- BeCdSeTe [P3m1, no. 156]: PBEsol (remark: doubtful) ε_s 9.6
- WS2, freestanding sheet, biaxially strained in plane by +3%: PBEsol ionization energy 5.63 eV
- Ba2ZrTiO6 [Amm2], +1.5% biaxial strain in the (001) plane: PET-OMat-S (machine-learned potential) cell volume per atom 14.8 Å3/atom
- CuSbTe2 [R3m, no. 160], P = 2 GPa: PBE cell parameter a 4.323 angstrom, lattice parameter c 22.94 angstrom, density 5.912 g/cm³, nearest-neighbor distance averaged over all atoms 2.664 angstrom, shortest Cu nearest-neighbour distance 2.513 angstrom, longest Cu bond length in the first coordination shell 2.645 angstrom
- Ag3CuS2 [Ibam, no. 72]: mBJ calculated direct gap E_g,dir 1.703 eV; vs experiment: Ag3CuS2 (room-temperature tetragonal, I41/amd): band gap = 1.05 eV (powder, 300 K, diffuse reflectance)
- InGaS2 [P-6m2, no. 187]: PBE+D3(BJ) ΔH_f -0.65 eV/atom
- Ga6Se7 [P2_1/m, no. 11], biaxial ε_∥ = +1%, (001) plane: PBEsol cell volume per atom 21.3 Å3/atom
- CdI2-type FeBr2 [P-3m1]: LDA electronic DOS in a window of about ±0.2 eV centered on the Fermi energy 1.261 states/eV per atom, Fermi-surface average of v_F 0.828 10⁵ m/s, spin polarisation near the Fermi level -100 %, maximum local spin moment 3.330 μ_B; vs experiment: ordered moment = 4.4 μB (CdI2-type, for Fe)
- GeSiN2O [P2_1, no. 4], biaxial ε_∥ = -1.5%, (100) plane: HSE06@PBE calculated direct gap E_g,dir 5.366 eV
- rock-salt NaBr [Fm-3m]: LDA hole eff. mass (directional harmonic avg.) 0.854 m_0, isotropic shear modulus μ (Hill approximation) 14.20 GPa, Hill-averaged Young's modulus 36.18 GPa, C11 57.84 GPa, C12 11.08 GPa; vs experiment: shear modulus = 11.6 GPa, Young's modulus = 28 GPa (cubic, 293 K, polycrystal average from single-crystal data), C11 = 38.7 GPa (rock-salt, single crystal, 293 K), C12 = 9.7 GPa (rock-salt, single crystal, 293 K)
- MgSc2C2 [P-6m2, no. 187], biaxial ε_∥ = +1%, (0001) plane: MACE-MPA-0 (machine-learned potential) minimum optical phonon frequency ω_min at the Γ point (imaginary modes negative) -72.00 cm-1
- MoGe2 [Pnma]: SevenNet-l3i5 (machine-learned potential) ΔH_f -0.18 eV/atom
- Pt4GeV [P-6m2], -2.4% biaxial strain in the (0001) plane: PBEsol total magnetic moment per atom 0.21 μB per atom
- TiMoS4 [P-6m2, no. 187], +0.75% [1-100] uniaxial strain: PBE+D3(BJ) average strain perpendicular to the loading direction -0.167 %
- Hf3W3Ga2 [R32, no. 155]: PET-OMat-S (machine-learned potential) incompressibility 151 GPa
- Pb3Se2Te [C2/c]: r²SCAN ΔH_f -0.61 eV/atom
- TiGe2O6 [C2, no. 5], under uniaxial strain of +3% in the [001] direction, other dimensions fixed: PBEsol (remark: doubtful) hole eff. mass (directional harmonic avg.) 4.375 m_0
- YGa3Te4 [I422, no. 97]: PBE ΔH_f -0.45 eV/atom
- Ni2PCl [P3m1, no. 156]: PET-OMat-S (machine-learned potential) ΔH_f -0.20 eV/atom
- IrInP [F-43m]: LDA cell volume per atom 17.9 Å3/atom
- Mo2S3Se [P3m1, no. 156], under uniaxial strain of +3% in the [1-100] direction, other dimensions fixed: HSEsol calculated direct gap E_g,dir 1.706 eV
- AuIn4 [C2/m, no. 12]: PBEsol cell parameter a 6.152 angstrom, b-axis lattice constant 3.552 angstrom, lattice parameter c 11.07 angstrom, density 9.152 g/cm³, nearest-neighbor distance averaged over all atoms 2.922 angstrom, lattice parameter β (conventional cell) 100.1 degrees
- AuInSTe [R3m, no. 160], cell parameters taken from AuGaSTe: revTPSS electronic DOS in a window of about ±0.2 eV centered on the Fermi energy 0.071 states/eV per atom
- Pb2SnTe4 [Ama2, no. 40]: MACE-MPA-0 (machine-learned potential) incompressibility 15 GPa